DFT results

formula; space group; case; method; remark; result; experiment
Sb3Al2P3As2; Imm2; -; BLYP; -; density of states within about 0.2 eV of the Fermi level 0.299 states/eV per atom; -
PdNiCuAl; I-4m2; -; MACE-MPA-0 (machine-learned potential); without LO-TO splitting; top optical phonon 264 cm-1; -
InGa4As5; I-4m2; -; GW (G₀W₀@r2SCAN); -; theoretical smallest direct gap 1.184 eV; Ga0.8In0.2As (alloy, F-43m): band gap = 1.13 eV (film, 300 K, direct, epitaxial single crystal on (100) GaAs, n = 1e17 to 1e18 cm-3, electroreflectance)
Li₂PtO₃; C2/m; -; HSEsol; -; theoretical band gap 3.6 eV; band gap = 2.3 eV (UV-visible reflectance)
YCu3Sb2; P-3m1; -; r²SCAN; -; "density 7.593 g/cm³; mean distance to the nearest neighbour 2.698 Å; lattice constant a 4.299 Å; lattice constant c 7.147 Å; mean distance from the Sb site to its 3 nearest neighbours 2.616 Å"; -
Cd₂Hg₄STe₅; P3m1; -; r²SCAN; -; "lattice constant a 4.574 Å; lattice constant c 22.36 Å; density 6.957 g/cm³; mean distance to the nearest neighbour 2.768 Å"; -
Mg₆In₂C; P4/mmm; -; GGA-PBEsol; without LO-TO splitting; top optical phonon 529 cm-1; -
Sr₂MgSb₂; Cmc2₁; [001] axis strained uniaxially by -2.4%; GGA-PBEsol; -; volume 33 Å³/atom; -
RbK₅P₂; P3m1; -0.75% (0001) biaxial strain; Hartree-Fock; -; volume 39 Å³/atom; -
Mn₃Ni; Pm3̄m; -; RPA@PBEsol; doubtful: it includes the strain energy of another functional's geometry; energy of formation 0.1 eV/atom; -
Ti₃S₃Se₂Te; R3; -; rVV10; without LO-TO splitting; top optical phonon 338 cm-1; -
Rh₅Cu; P4/mmm; -; PET-OMat-S (machine-learned potential); -; energy of formation 0.0 eV/atom; -